Calculated properties

crystal	space group	method	result	experiment
mercury sulfide (HgS)	#62	HSE	computed minimum direct band gap 2.80 eV; bandgap calculated with spin–orbit coupling (SOC) 2.40 eV	HgS (P3221): band gap 2.0 eV; HgS (α (cinnabar, hexagonal), P3121): band gap 2.0 eV
AgCuAl2Te4	I-4	HSE	computed minimum direct band gap 2.13 eV; bandgap calculated with spin–orbit coupling (SOC) 1.91 eV	-
PbMg31Zn8O40	#87	HSE	computed minimum direct band gap 3.24 eV; bandgap calculated with spin–orbit coupling (SOC) 3.05 eV	-
Tl2TiF6	#164	GGA-PBEsol	computed minimum direct band gap 3.94 eV	-
cesium oxalate (Cs2C2O4)	#55	HSE	computed minimum direct band gap 4.95 eV; bandgap calculated with spin–orbit coupling (SOC) 4.86 eV	-
AgAl5S8	F-43m	HSE	computed minimum direct band gap 2.40 eV; bandgap calculated with spin–orbit coupling (SOC) 2.38 eV; density 3.21 g cm⁻³; decomposition energy ΔEd (compound minus competing phases) 29 meV/atom	Ag0.5Al2.5S4 (alloy, spinel, Fd-3m): density 3.26 g/cm³ (X-ray density)
NaZr2(AsO4)3	R-3c	HSE	computed minimum direct band gap 5.98 eV	-
vanadium dioxyfluoride (VO2F)	#54	HSE	computed minimum direct band gap 2.73 eV	-
Mg11V10O21	C2/m	HSE	computed minimum direct band gap 3.17 eV	-
Cd2Zn2PSe2Br	#17	r2SCANh	computed minimum direct band gap 2.02 eV; density 5.01 g cm⁻³; decomposition energy ΔEd (compound minus competing phases) 31 meV/atom	-
WMoSe3S	#187	HSE	computed minimum direct band gap 1.14 eV; bandgap calculated with spin–orbit coupling (SOC) 0.82 eV; density 6.80 g cm⁻³; decomposition energy ΔEd (compound minus competing phases) 9 meV/atom	-
Cs3BiO3	I-43m	HSE	computed minimum direct band gap 3.86 eV; density 5.19 g cm⁻³	-